1. BiN₂F₅ (space group Immm), +1.2% shear, axes [010] and [100]: r2SCAN+D3(BJ) energy relative to the unstrained cell 0.049 meV/atom, shear stress 0.075 GPa
2. WMoS₃Se (space group P3m1), at a pressure of 2 GPa: DD-r2SCANH calculated band gap 1.05 eV
3. Na₂GeBr₃Cl (space group Amm2): HISS hole mass (harmonic mean over directions) 1.534 m_e, highest zone-centre vibration of the computed cell 203.0 cm⁻¹
4. Na₃BiSe₄ (space group Cmmm): PET-OMAD-S (machine-learned potential) lowest optical phonon at the zone centre (negative if imaginary) 44.58 cm⁻¹
5. CsLiCu2Br4 (space group I222), +0.5% uniaxial strain along [100]: PBEsol+D3(BJ) calculated band gap 2.19 eV
6. TiCu₂Al (space group P2/m): EAM (force field) shear modulus (Hill average) 29.51 GPa, Young's modulus (Hill average) 78.94 GPa, Poisson's ratio (Hill average) 0.337, longitudinal speed of sound in a polycrystal 4.610 km/s, transverse speed of sound in a polycrystal 2.284 km/s, elastic Debye temperature 310.7 K
7. pirquitasite (silver zinc tin sulfide) (space group I4̄), at a pressure of 8 GPa: r2SCAN+rVV10 calculated smallest direct gap 1.117 eV
8. CuInSn (space group R3̄m): r2SCAN+D3(BJ)-ATM volume 21.1 Å³/atom
9. Tl₂MgSiS₄ (space group I4̄2m), with the lattice vectors of K₂MgSiS₄: r2SCAN lowest optical phonon at the zone centre (negative if imaginary) 16.48 cm⁻¹
10. Pb₃SnO₆ (space group R3̄), at a pressure of 6 GPa: LDA (remark: without LO-TO splitting) highest zone-center phonon frequency 700 cm-1
11. WRu₃ (space group P4/mmm): LDA volume 13.8 Å³/atom
12. MgIr₃ (space group Imm2), at a pressure of 12 GPa: optPBE-vdW density of states within about 0.2 eV of the Fermi level 0.464 states/eV per atom, mean Fermi velocity 5.654 10⁵ m/s
13. YInGe₂O₇ (space group C2): r2SCAN volume 13.4 Å³/atom
14. Ta₃NbTi₂C₆ (space group P3m1): HSE06 density of states within about 0.4 eV of the Fermi level 0.243 states/eV per atom
15. Sr₂SH₂ (space group I4/mmm): HSE06 calculated smallest direct gap 3.704 eV
16. Zn₆S₃Te₂Se (space group C2): PET-OMat-S (machine-learned potential) bulk modulus 55 GPa
17. LaPd₄Zn₂ (space group I4/mmm): r2SCAN density of states within about 0.2 eV of the Fermi level 0.363 states/eV per atom
18. HfTiSi (space group P4/nmm): MACE-MPA-0 (machine-learned potential) shear modulus (Hill average) 72.72 GPa, Young's modulus (Hill average) 188.9 GPa, elastic constant C11 185.5 GPa, elastic constant C12 137.8 GPa, elastic constant C13 118.0 GPa, elastic constant C33 316.8 GPa
19. orthorhombic LaGaO3 (space group Pnma), +4.5% shear strain between [001] and [010]: HSE06 calculated band gap 5.36 eV; vs experiment: unstrained LaGaO3 (Pnma): band gap = 4.4 eV
20. BaAl5 (space group P6/mmm): r2SCAN resistivity times mean free path, ρλ (along c) 33.33 10⁻¹⁶ Ω m²
21. ordered Sn₀.₃Si₀.₇ (space group I4̄m2), +1.5% strain applied along the [110] axis: r2SCAN lowest optical phonon at the zone centre (negative if imaginary) 39.48 cm⁻¹
22. Pd₄AuSn (space group C2/m): SevenNet-0 (machine-learned potential) volume 16.7 Å³/atom
23. wurtzite beryllium oxide, (101̄0) plane strained biaxially by -2%: PBEsol lowest optical phonon at the zone centre (negative if imaginary) 322.6 cm⁻¹, mean lattice thermal conductivity at 300 K 413.8 W/(m K), lattice thermal conductivity across the c axis at 300 K 407.9 W/(m K), lattice thermal conductivity along the c axis at 300 K 425.6 W/(m K), mean lattice thermal conductivity at 300 K with a single isotope of each element 421.9 W/(m K); vs experiment: unstrained BeO (P63mc): thermal conductivity = 270 W/(m K) (substrate ceramic), thermal conductivity = 272 W/(m K) (ceramic, 300 K, 2% porosity); unstrained BeO (bromellite, P63mc): thermal conductivity = 370 W/(m K) (in the basal plane)
24. Ru₄Ni₂AlIn₅ (space group I4/mmm): MACE-MPA-0 (machine-learned potential) (remark: without LO-TO splitting) highest zone-center phonon frequency 224 cm-1